Computed values

compound	symmetry	case	method	remark	result	expt.
SnSb	P-6m2	-	DFT-PBEsol	-	volume 26 Å³/atom	SnSb (Fm-3m): volume 28.79 Å³/atom (diffraction)
LiMn2O2F3	Cmcm	-	PBE+U	-	lattice constant a 3.789 Å; lattice constant b 9.810 Å; lattice constant c 10.58 Å	-
CuAuReCl6	R3	-	rev-vdW-DF2	-	largest spin moment on one atom 2.163 μB	-
HfO8Ti2V	#115	-	DFT-PBEsol	-	lattice constant a 3.810 Å; lattice constant c 9.694 Å; density 5.346 g/cm³; mean distance to the nearest neighbour 1.946 Å; shortest distance from V to its first shell of neighbours 1.915 Å; longest distance from V to its first shell of neighbours 1.927 Å	-
BaO6Ru2Sr	#123	(100)-plane biaxial strain: -1.5%	MACE-MPA-0 (machine-learned potential)	-	volume 13 Å³/atom	-
nickel indium sulfide (NiIn2S4)	#227	-	DFT-PBE	not the ground state	magnetic moment 0.2 μB/atom	-
Al2O6SrZr	#123	-	DFT-PBEsol	-	electron effective mass 0.59 m_e	-
NaW2S4	P2/m	-	MACE-MPA-0 (machine-learned potential)	-	lowest optical phonon at the zone centre (negative if imaginary) -187.2 cm⁻¹	-
BrF4NSn2	#47	-	PET-MAD-S 1.6 (machine-learned potential)	-	formation energy -1.2 eV/atom	-
manganese selenide (MnSe)	#119	(110)-plane biaxial strain: -3.6%	WC	-	magnetic moment 0.0 μB/atom	-
ordered Zr0.25Ti0.75Si	#6	under +3.6% shear between [100] and [010]	optB88-vdW	-	density of states within about 0.2 eV of the Fermi level 0.322 states/eV per atom	-
Mg2CdWTe6	Imm2	-	DFT (r2SCAN)	doubtful	density of states within about 0.2 eV of the Fermi level 0.124 states/eV per atom	-